C7H6N2O5 (Cc): theory against experiment

### Volume
| source | value | notes |
|---|---|---|
| r2SCAN+rVV10 | 9.51 Å³/atom | calculated |
| lab | 10.44 Å³/atom | diffraction |